Mg2ScPd2 (C2/m) (+1.6% uniaxial strain along [001], other dimensions held) was studied in HSE (remark: doubtful: the k-mesh, or the interpolation on it, may be too coarse), where its density of states within about 0.2 eV of the Fermi energy equals 0.356 states/eV per atom.
Within LDA, WAgNi4 (F-43m, cubic) is found to have a density of states within about 0.2 eV of the Fermi energy of 0.948 states/eV per atom.
Nb2W3Mo4 (P-3m1, trigonal) ((0001)-plane biaxial strain: -1%) was studied in GGA-PBEsol, where its density of states within about 0.2 eV of the Fermi energy equals 0.475 states/eV per atom, its strain energy equals 3.874 meV/atom and its mean in-plane stress σ∥ (positive = tensile) equals -4.253 GPa.
Zr4CuZn (P4/mmm, tetragonal) was studied in r2SCAN+SOC, where its density of states within about 0.2 eV of the Fermi energy equals 0.813 states/eV per atom.
FeSi (P6/mmm) was studied in GGA-PBEsol, where its density of states within about 0.2 eV of the Fermi energy equals 0.708 states/eV per atom and its highest spin moment of any atom equals 1.214 μ_B.
Within BLYP, Sr6Si2N (Fm-3m, cubic) is found to have a density of states within about 0.2 eV of the Fermi energy of 0.546 states/eV per atom.
Within TPSS, MoPt2 (I4/mmm, tetragonal) (in the TaPt2 lattice) is found to have a density of states within about 0.2 eV of the Fermi energy of 0.852 states/eV per atom and an average band velocity magnitude at EF of 2.088 10⁵ m/s.
fct CoPt was studied in BLYP, where its density of states within about 0.2 eV of the Fermi energy equals 1.108 states/eV per atom, its average band velocity magnitude at EF equals 3.889 10⁵ m/s, its DOS spin polarization near EF equals -65.36 % and its highest spin moment of any atom equals 1.943 μ_B. When CoPt (P4/mmm) is measured, the ordered moment is 1.7 μB (for Co, on a powder).
Within OFR2, ZnNbF6 (P312, trigonal) is found to have a density of states within about 0.2 eV of the Fermi energy of 1.484 states/eV per atom.
FeCo2PdN (P4/mmm, tetragonal) ([110], [001] shear strain component = +3.38%) was studied in SCAN, where its density of states within about 0.2 eV of the Fermi energy equals 0.556 states/eV per atom, its DOS spin polarization near EF equals -74.74 % and its highest spin moment of any atom equals 3.027 μ_B.
Within optB86b-vdW, Zr2ZnGe (P4/mmm, tetragonal) is found to have a density of states within about 0.2 eV of the Fermi energy of 0.860 states/eV per atom and an average band velocity magnitude at EF of 3.581 10⁵ m/s.
Within rSCAN, Ag3Ga (Pm-3m, cubic) ((111)-plane biaxial strain: +0.8%) is found to have a density of states within about 0.2 eV of the Fermi energy of 0.304 states/eV per atom and an average band velocity magnitude at EF of 11.82 10⁵ m/s.
Within LDA, Ti6Al2C (P-62m, hexagonal) is found to have a density of states within about 0.2 eV of the Fermi energy of 0.795 states/eV per atom.
Within GGA-PBEsol, LaRu2Si2N (I4/mmm, tetragonal) (+3% strain applied along the [110] axis) is found to have a density of states within about 0.2 eV of the Fermi energy of 0.260 states/eV per atom, a strain energy of 7.216 meV/atom and a uniaxial stress (tension positive) of 4.927 GPa.
ordered Sn0.5Ge0.2Si0.3 (Imm2, orthorhombic) ((100)-plane biaxial strain: -2.4%) was studied in WC, where its density of states within about 0.2 eV of the Fermi energy equals 0.121 states/eV per atom.
γ-TiCu (P4/nmm) was studied in r2SCAN+D3(BJ)-ATM, where its density of states within about 0.2 eV of the Fermi energy equals 0.574 states/eV per atom and its average band velocity magnitude at EF equals 3.980 10⁵ m/s.
NbPt2Zn3 (P4/mmm, tetragonal) was studied in HSE12s, where its density of states within about 0.2 eV of the Fermi energy equals 0.228 states/eV per atom.
Hf4AgCu (P4/mmm, tetragonal) was studied in r²SCAN, where its density of states within about 0.2 eV of the Fermi energy equals 0.463 states/eV per atom.
V3Al4 (Immm, orthorhombic) was studied in HSE, where its density of states within about 0.2 eV of the Fermi energy equals 0.401 states/eV per atom.
Within TM, TiNb2CN2 (Cm, monoclinic) is found to have a density of states within about 0.2 eV of the Fermi energy of 0.645 states/eV per atom.
Within GGA-PBEsol, NbIr3 (Pm-3m, cubic) ((001)-plane biaxial strain: +0.75%) is found to have a density of states within about 0.2 eV of the Fermi energy of 0.400 states/eV per atom, an average band velocity magnitude at EF of 6.047 10⁵ m/s, a strain energy of 3.080 meV/atom and a mean in-plane stress σ∥ (positive = tensile) of 4.449 GPa.
SrPd2SiAs (I4mm, tetragonal) was studied in optB88-vdW, where its density of states within about 0.2 eV of the Fermi energy equals 0.463 states/eV per atom.
PtPd3 (Cmmm) was studied in HSE, where its density of states within about 0.2 eV of the Fermi energy equals 1.351 states/eV per atom and its average band velocity magnitude at EF equals 3.301 10⁵ m/s.
Within GGA-PBEsol, HfCu3S4 (P-43m, cubic) is found to have a density of states within about 0.2 eV of the Fermi energy of 0.975 states/eV per atom, a G_VRH of 19.14 GPa, a VRH Young's modulus of 49.02 GPa, a c11 of 85.44 GPa, a c12 of 13.13 GPa and a c44 of 12.14 GPa.
Within r2SCAN-L, BaZnSi3 (I-4m2, tetragonal) (in the BaZnAl3 lattice) is found to have a density of states within about 0.2 eV of the Fermi energy of 0.401 states/eV per atom.
NbVAl2 (I4/mmm, tetragonal) was studied in OFR2, where its density of states within about 0.2 eV of the Fermi energy equals 0.608 states/eV per atom and its average band velocity magnitude at EF equals 4.552 10⁵ m/s.
La2Ir3Ga (R-3m, rhombohedral) was studied in r2SCAN+rVV10, where its density of states within about 0.2 eV of the Fermi energy equals 0.460 states/eV per atom.
Within MS2, Sc3GaO (Pmmm, orthorhombic) is found to have a density of states within about 0.2 eV of the Fermi energy of 0.505 states/eV per atom.
Within r²SCAN, CaHfNbIr2 (I-4m2, tetragonal) (in the CaTiNbIr2 lattice) is found to have a density of states within about 0.2 eV of the Fermi energy of 0.499 states/eV per atom, an intraband plasma frequency ωp (isotropic average) of 3.573 eV, an unscreened plasma energy in the basal plane of 3.459 eV, a ħω_p,c of 3.790 eV, a ⟨ρλ⟩ (orientational average) of 18.18 10⁻¹⁶ Ω m² and a resistivity–mean free path product in the basal plane of 19.95 10⁻¹⁶ Ω m².
BaAg2Si2 (I4/mmm, tetragonal) (ε_biax = +2% in the (110) plane, all other strains zero) was studied in GGA-PBEsol, where its density of states within about 0.2 eV of the Fermi energy equals 0.365 states/eV per atom, its strain energy equals 9.074 meV/atom and its mean in-plane stress σ∥ (positive = tensile) equals 3.305 GPa.
ScPd2Sb (I4/mmm, tetragonal) was studied in rev-vdW-DF2, where its density of states within about 0.2 eV of the Fermi energy equals 0.225 states/eV per atom and its average band velocity magnitude at EF equals 3.475 10⁵ m/s.
MgSc2In (Cmcm) was studied in WC, where its density of states within about 0.2 eV of the Fermi energy equals 0.813 states/eV per atom.